Simulation summary

Task: estimate the r²SCAN result for Ni-site Au in CoNiCu2 in P-6m2, #187 (on 1 of 9 sublattice sites).
Answer: density of states within about 0.4 eV of the Fermi energy 0.693 states/eV per atom, spin polarization ratio near the Fermi energy -42.28 %, total magnetic moment per cell 18.87 μ_B and largest local magnetic moment (spin contribution) 1.981 μ_B

Q: What does MACE-MPA-0+D3(BJ) (machine-learned potential) give for Ga7AlP4As4 in P3m1, #156?
A: The heat of formation is -0.4 eV/atom.

Q: What does HSE06 give for V6IrAl in Pm-3, #200?
A: The density of states within about 0.4 eV of the Fermi energy is 0.625 states/eV per atom.

Q: What does r²SCAN give for the (010) surface of Sc2TiRu3Si3 in Amm2 (17.4 Å film)?
A: The density of states within about 0.2 eV of the Fermi energy is 0.485 states/eV per atom.

Q: What does HSE06 give for a neutral O vacancy (site 2 of 3) in GeO2 in Ima2 (36-atom cell)?
A: The calculated widest band gap in the vicinity of the Fermi level is 4.712 eV and the calculated energy of the lowest unoccupied state relative to the highest occupied state is 4.712 eV.
When undoped GeO2 (rutile, P42/mnm) is measured, the band gap is 4.68 eV (10 K, optical absorption).

Task: estimate the PBEsol result for the (001) surface of MoGaO3 in C2/c (7.8 Å film) (remark: not the ground state).
Answer: electron work function 3.6 eV

Q: What does r²SCAN give for a (1 0 0)-oriented Ti4Nb4Zn surface in I4/mmm, #139 (4.7 Å thick film)?
A: The surface formation energy is 2.1 J/m2.

Task: estimate the PBEsol result for a film, in (100) orientation, of CaPd2Sn (approximately 8 Å thick, indexed in the unit cell of the ordered structure).
Answer: density of states within about 0.2 eV of the Fermi energy 0.545 states/eV per atom

Task: estimate the PBEsol result for a (1 0 1)-oriented TiRh5Ga4 surface in P4/mmm, #123 (11.5 Å thick film).
Answer: calculated bandgap energy 0.0 eV

Q: What does r²SCAN give for a (0 1 0)-oriented SrRh2Ga2 surface in Fddd, #70 (5.2 Å thick film)?
A: The surface formation energy is 1.4 J/m2.

Task: estimate the AM05 result for vanadium-site Sc in MgVO3 in Cmcm, #63 (on 1 of 8 sublattice sites).
Answer: total magnetic moment per cell 6 μ_B and largest local magnetic moment (spin contribution) 0.942 μ_B

Q: What does PBEsol give for a (1 0 0)-oriented CaB2C2 surface in I4/mcm, #140 (8.0 Å thick film)?
A: The ionization potential is 5.2 eV.

Task: estimate the HSE06 result for FeCuO3 in R-3, #148 (remark: not the ground state).
Answer: calculated widest band gap in the vicinity of the Fermi level 0.353 eV, calculated energy of the lowest unoccupied state relative to the highest occupied state 0.353 eV and largest local magnetic moment (spin contribution) 1.373 μ_B

Task: estimate the PBEsol result for Cr-site Zr (12-fold site) in Cr23C6 in Fm-3m, #225 (on 1 of 23 sublattice sites).
Answer: density of states within about 0.4 eV of the Fermi energy 0.875 states/eV per atom

Q: What does PBEsol give for a neutral Si-on-Nb antisite in NbNiSi2 in P4/nmm (32-atom cell) (remark: doubtful)?
A: The total magnetic moment per cell is 1.016 μ_B.

Task: estimate the BEEF-vdW result for Nb-site vanadium in Ti3NbGe8 in C222, #21 (on 1 of 4 sublattice sites) (remark: doubtful: it includes the strain energy of another functional's geometry).
Answer: ΔE_sub 0.6 eV

Q: What does LDA give for Ca2Mg10AlGa3 in C2, #5?
A: The density of states within about 0.4 eV of the Fermi energy is 0.358 states/eV per atom.

Task: estimate the PBEsol result for a (11-20)-oriented GaAl3AsSb3 surface in P3m1, #156 (10.7 Å thick film).
Answer: electron affinity (EA) 4.0 eV

Q: What does r2SCAN+D3(BJ) give for a neutral Se-on-Ag antisite in SrYAgSe3 in C2/m (36-atom cell)?
A: The total magnetic moment per cell is 1 μ_B and the largest local magnetic moment (spin contribution) is 0.241 μ_B.

Q: What does PBEsol give for YCo2BGe in I4mm?
A: The heat of formation is -0.6 eV/atom.

Q: What does mBEEF give for a film, in (11-20) orientation, of LaCrAs2 (approximately 8 Å thick, indexed in the unit cell of the ordered structure)?
A: The magnetization M is 0.8 μ_B/atom.

Q: What does HSE06 give for the (010) surface of Cs2LiSb in Cmcm (8.7 Å film)?
A: The surface formation energy is 0.3 J/m2.

Q: What does HSE06 give for Co-site Zn in SrY3Co in R-3m, #166 (on 1 of 7 sublattice sites)?
A: The density of states within about 0.4 eV of the Fermi energy is 1.018 states/eV per atom.

Task: estimate the rSCAN result for a (1 1 0)-oriented CaBiS2Br surface in C2/m, #12 (7.7 Å thick film).
Answer: electron affinity (EA) 3.9 eV

Task: estimate the HSE06 result for a (1 0 0)-oriented Mg2Rh2Si surface in P4/mbm, #127 (12.1 Å thick film).
Answer: electron work function 3.6 eV

Task: estimate the MS-B86bl result for Ca4FeO5 in I4/m, #87 (remark: doubtful: it includes the strain energy of another functional's geometry).
Answer: heat of formation -2.4 eV/atom

Q: What does PBEsol+DMFT give for Hf3FeCo2 in P-3m1, #164?
A: The maximum PM-phase persistent d-shell moment is 0.618 μ_B and the max. d-shell μ_inst is 1.718 μ_B.

Task: estimate the r²SCAN result for Bi substituting for Si in KYSiS4 in P21 (1 in 4).
Answer: cell length a 6.566 Å, b-axis lattice constant 6.734 Å, unit-cell parameter c 8.645 Å, mean dopant–neighbour distance over the 4 closest atoms 2.550 Å and ΔV/V (per-atom volumes) 4.449 %

Q: What does HSE06 give for Ga-site Cd in Sc2RhGa3 in P63/mmc, #194 (on 1 of 18 sublattice sites)?
A: The ΔE_sub is 1.2 eV.

Q: What does PET-MAD-S 1.6 (machine-learned potential) give for CuAlGe in F-43m, #216?
A: The heat of formation is -0.1 eV/atom.

Q: What does PBEsol+DMFT give for Pb substituting for Sn in Mn2AgSnSe4 in I-42m (1 in 4)?
A: The maximum PM-phase persistent d-shell moment is 4.315 μ_B and the max. d-shell μ_inst is 4.373 μ_B.

Task: estimate the PBEsol result for Hf6CuZn5 in C2/m, #12.
Answer: density of states within about 0.4 eV of the Fermi energy 0.709 states/eV per atom